DFT results

Calculations on BaLi2GeSSe3 (P1) with LAK yield a hole conductivity effective mass (directional harmonic mean) of 0.869 m0.
Calculations on Sr2LaWO6 (C2/m) (biaxially strained by +1% in the (001) plane, cell otherwise fixed) with AM05 yield a density of states within about 0.2 eV of the Fermi energy of 0.420 states/eV per atom.
With TM, we obtain for Au2NiSn (P4/mmm) a density of states within about 0.2 eV of the Fermi energy of 0.595 states/eV per atom.
Calculations on Ru3Ni (Imm2) with r²SCAN+rVV10 yield a volume per atom of 12.7 Å³ per atom.
Calculations on Ca2VRh3 (R-3m) with DFT-r2SCAN (remark: doubtful: it includes the strain energy of another functional's geometry) yield an E_form of -0.41 eV/atom.
With EAM (force field), we obtain for Ni5Ag3 (Fmmm) (-1.2% uniaxial strain along [100]) a volume per atom of 13.7 Å³ per atom.
Calculations on Tl3Na6SbAs2O12 (I222) with DFT-HSE06 yield a theoretical lowest direct band-gap energy E_dir of 3.962 eV.
Calculations on Hf2VS2Se4 (P-3m1) (+1.6% [0001] uniaxial strain, lateral dimensions fixed) with r²SCAN+D3(BJ) yield a density of states within about 0.2 eV of the Fermi energy of 0.233 states/eV per atom, a spin polarisation near the Fermi level of 78.01 %, a maximum local spin moment of 1.415 μB, a ΔE vs. the undeformed cell of 0.563 meV per atom and a uniaxial stress (+ tensile, − compressive) of 0.509 GPa.
Calculations on LiCdInTe2Se (P1) (ordering with P1 symmetry, 56% of pairs unlike) with LAK yield a theoretical band gap of 1.56 eV.
With rev-vdW-DF2, we obtain for BiSeI (P21/m) a median energy of optical transitions of 3.305 eV.
With optPBE-vdW, we obtain for Ba3SrCu4O8 (Cm) (+2% isotropic strain within the (010) plane) (remark: doubtful) a ΔE vs. the undeformed cell of 5.996 meV per atom.
Calculations on TiCoCuIr (F-43m) with DFT-r2SCAN (remark: doubtful) yield a net magnetization of 0.31 μB/atom.
Measurements on TaAs (I41md) find a = 3.431, c = 11.625 Å. Calculations on TaAs (I41md) with DFT-r2SCAN yield a cell length a of 3.438 Å, a cell parameter along the c axis of 11.74 Å, a calculated density of 12.24 g/cm^3, an average nearest-neighbour interatomic distance of 2.611 Å, a shortest As–X distance (X in the first shell) of 2.611 Å and a first-shell As bond distance (max.) of 2.618 Å.
With DFT-r2SCAN, we obtain for LaGaWO6 (P312) an E_form of -2.74 eV/atom.
With GFN1-xTB (tight binding), we obtain for Nb15Cr (Cmmm) a volume per atom of 18.4 Å³ per atom.
Calculations on Mg3Pb4S3Se4 (R3m) (strained +2.25% in shear between [11-20] and [0001]) with DFT-PBEsol yield a theoretical lowest direct band-gap energy E_dir of 0.723 eV.
Calculations on CV2 (Pbcn) (-2% axial strain in the [100] direction) with DFT-r2SCAN yield a density of states within about 0.4 eV of the Fermi energy of 0.563 states/eV per atom, a ΔE vs. the undeformed cell of 4.685 meV per atom and a uniaxial stress (+ tensile, − compressive) of -7.259 GPa.
With DFT-HSE06, we obtain for MgCu7S5Se3 (P3m1) a theoretical band gap of 0.00 eV.
Calculations on Sc2AsSb (R-3m) with AM05 yield a density of states within about 0.4 eV of the Fermi energy of 0.213 states/eV per atom.
Calculations on GaSb3S3Te3 (Pm) with LDA (VWN) yield a theoretical band gap of 0.00 eV.
Calculations on Y2Ir6B (Fm-3m) (-2% biaxial strain in the (001) plane) with DFT-HSE06 yield a density of states within about 0.2 eV of the Fermi energy of 0.330 states/eV per atom, a ΔE vs. the undeformed cell of 17.65 meV per atom and a mean in-plane stress σ∥ (positive = tensile) of -9.749 GPa.
With DFT-PBEsol, we obtain for NaLaTi2O6 (R3) an E_form of -3.15 eV/atom.
With DFT-PBEsol, we obtain for Cd2HgTe3 (P3m1) a GH of 13.58 GPa, a VRH-averaged elastic modulus E of 36.74 GPa, an elastic stiffness coefficient c11 of 63.59 GPa, an elastic stiffness coefficient c12 of 32.77 GPa, an elastic stiffness coefficient c13 of 28.46 GPa and an elastic stiffness coefficient c33 of 67.05 GPa.
With EV93, we obtain for Au2SiSe3 (Cmc21) a hole conductivity effective mass (directional harmonic mean) of 0.834 m0.
With DFT-r2SCAN, we obtain for Hf3Zr2N4 (C2/m) (P = 2.5 GPa) a first-shell Hf bond distance (max.) of 2.279 Å and a change in cell volume of -1.045 %.
In the lab, SnO2 (P42/mnm) shows a band gap of 3.6 eV (n-type). With LDA (VWN), we obtain for SnO2 (Fd-3m) a theoretical band gap of 1.91 eV.
With DFT-PBEsol, we obtain for Ag2Au6InSb (C2) an E_form of -0.06 eV/atom.
Calculations on Mg2V2O7 (P-1) (+0.5% uniaxial strain along [010]) with DFT-PBEsol (remark: doubtful) yield an average electron effective mass of 5.17 m0.
With DFT-r2SCAN, we obtain for Ta4Pd3Au (Pm) a theoretical band gap of 0.00 eV.
With MS-B86bl, we obtain for Ba4Pd (Pm-3m) an E_form of -0.23 eV/atom.
With DFT (LDA), we obtain for ordered MgSe0.125Te0.875 (Pmm2) a hole conductivity effective mass (directional harmonic mean) of 0.374 m0.
With rVV10, we obtain for C6Cl4O2 (P21/c) a theoretical band gap of 1.22 eV.